First-principles data

* triclinic HfZrTi2O8 in P1: GGA-PBEsol energy of mixing ΔE_mix (reference states: HfTiO4 and ZrTiO4, both in space group P21) 0.391 meV atom⁻¹
* Co in Fm-3m, (110) surface, 4.9 Å film: GGA-PBEsol mean nearest-neighbour distance 2.365 Å, distance between the top and bottom atomic planes of the slab 3.416 Å, min. internuclear distance 2.365 Å
* hexagonal SnSiC2 in P6_3mc, (10-10) facet, 5.8 Å thick film: GGA-PBE valence band maximum below the vacuum level 4.67 eV
* cubic Si5Ge3 in P-43m: PET-OMAD-S (machine-learned potential) calculated Vickers hardness (empirical relation) 7.108 GPa, polycrystalline longitudinal sound velocity 6.326 km s⁻¹, transverse elastic wave velocity in the polycrystal 3.636 km s⁻¹, ΘD (elastic) 436.6 K
* hexagonal ZnTe in P6_3mc: PET-OMAD-S (machine-learned potential) cell volume per atom 28.0 A^3/atom [measured: volume = 27.59 Å³/atom (diffraction)]
* trigonal GeSi4C in P3m1, (11-20) facet, 5.4 Å thick film: LDA work function φ 4.71 eV
* hexagonal YAuSn in P6_3mc, cadmium dopant on a gold site, with 25% cadmium: LDA electronic DOS in a window of about ±0.4 eV centered on the Fermi energy 0.335 states/eV per atom
* monoclinic MgPt2Al in P2_1: r²SCAN E_f -0.95 eV atom⁻¹
* trigonal Mg3Zn5O8 in P3m1, aluminum dopant on a zinc site (site 5 of 5), 1-in-15 replacement: GGA-PBE (remark: doubtful: it includes the strain energy of another functional's geometry) substitution energy E_sub -2.15 eV
* AlGaO3 in R-3, (0001) surface, 4.4 Å film: SevenNet-0 (machine-learned potential) specific surface energy 1.00 J/m2
* Ni2GeO4 in Fd-3m, neutral Ni vacancy, 28-atom cell, from the pure elements: WC (remark: doubtful: it includes the strain energy of another functional's geometry) defect formation enthalpy ΔHf 1.84 eV
* B2 LuAu in Pm-3m, (110) surface, 14.8 Å film: WC (remark: doubtful) electronic DOS in a window of about ±0.2 eV centered on the Fermi energy 0.667 states/eV per atom
* MoTe2 in P21/m: PBE+D3(BJ) length of lattice vector a 6.332 Å, unit-cell parameter b 3.460 Å, c-axis length 13.20 Å, density ρ 8.085 g cm⁻³, mean nearest-neighbour distance 2.722 Å, lattice angle β of the conventional cell 94.20 degrees [measured: a = 6.328, b = 3.477 Å (1T' monoclinic, 300 K, monoclinic setting, neutron powder diffraction, on the paper's own axes), density = 7.67 g/cm³ (β, monoclinic)]
* lonsdaleite (C) in P6_3/mmc, (10-10) facet, hydrogen-terminated film, 8.7 Å thick: PBE+D3(BJ) surface energy referenced to the bulk and molecular H2 -0.466 J/m2
* Bi5SbTe9, neutral tellurium vacancy (site 7 of 9) in a sheet, 30-atom supercell: HSE06@PBE valence band maximum below the vacuum level 5.24 eV
* rhombohedral In4AlGa3O12 in R3: MACE-MPA-0 (machine-learned potential) cell volume per atom 11.2 A^3/atom
* Hf2Mo2C3 in R3m, neutral O interstitial, 28-atom cell, from the pure elements: GGA-PBE (remark: doubtful) defect formation enthalpy ΔHf 0.69 eV
* trigonal In3Ga2AlSb6 in P3m1, lead dopant on an indium site (site 3 of 3), 1-in-9 replacement: GGA-PBEsol (remark: doubtful) substitution energy E_sub 0.85 eV
* Ga3AlN3As in P3m1, neutral Ga vacancy (next to 3 N), 32-atom cell, from the pure elements: GGA-PBEsol (remark: doubtful) defect formation enthalpy ΔHf 0.00 eV
* hexagonal Sc2FeO3S in P-6m2: GGA-PBEsol electronic DOS in a window of about ±0.4 eV centered on the Fermi energy 0.264 states/eV per atom, near-EF spin polarization -70.25 %, maximum site-projected spin moment 3.417 Bohr magnetons
* monoclinic SiGe in Pm, antimony dopant on a germanium site (site 4 of 6), with 16.7% antimony: GGA-PBE length of lattice vector a 6.934 Å, unit-cell parameter b 4.034 Å, c-axis length 9.855 Å, mean dopant–neighbour distance over the 4 closest atoms 2.638 Å, relative variation of the volume per atom 4.641 %
* Hg4ZnSe5 in R3m, (11-20) surface, 4.3 Å film: LAK CBM depth below vacuum 3.99 eV
* orthorhombic Hf2SiGeO8 in Immm: GGA-PBE electron effective mass 0.41 mₑ
* rhombohedral In3Al2As5 in R3m, (11-20) facet, 8.4 Å thick film: GGA-PBEsol specific surface energy 0.58 J/m2
* orthorhombic LaP3O9 in C222_1, nitrogen dopant on an oxygen site (site 4 of 5), 1-in-18 replacement: r²SCAN substitution energy E_sub 5.23 eV
* orthorhombic Y2Sc4In2CN7 in Fdd2, widely separated impurity pair: HSE (remark: doubtful: the moment doesn't fit the electron count, so bands are partly filled on this k-mesh) calculated largest energy gap near the Fermi level 1.023 eV, calculated HOMO-LUMO energy gap ΔEHL 0.000 eV, net spin magnetic moment per cell 1 Bohr magnetons, maximum site-projected spin moment 0.181 Bohr magnetons
* rhombohedral ScInN2 in R-3m, lead dopant on a scandium site, 1-in-7 replacement: GGA-PBEsol length of lattice vector a 3.280 Å, c-axis length 15.77 Å, mean dopant–neighbour distance over the 6 closest atoms 2.393 Å, relative variation of the volume per atom 3.033 %
* cubic Ga2Cu in Fm-3m: PW91 (remark: doubtful: it includes the strain energy of another functional's geometry) E_f -0.08 eV atom⁻¹
* wurtzite ZnO in P63mc, (10-10) surface, 8.5 Å film: GGA-PBEsol (remark: doubtful: it includes the strain energy of another functional's geometry) specific surface energy 0.93 J/m2
* orthorhombic Pt2GeSi in Pmc2_1, iron dopant on a platinum site (next to 4 Ge, 4 Pt and 2 Si), 1-in-16 replacement: GGA-PBEsol length of lattice vector a 3.627 Å, unit-cell parameter b 6.017 Å, c-axis length 5.609 Å, mean dopant–neighbour distance over the 10 closest atoms 2.613 Å, relative variation of the volume per atom -1.658 %
* zinc blende GaP: PBE0@PBE calculated band gap Eg 2.96 eV [measured: band gap = 2.26 eV (zinc blende, indirect)]
* half-Heusler ScAuSn, (110) facet, 4.6 Å thick film: GGA-PBE valence band maximum below the vacuum level 4.13 eV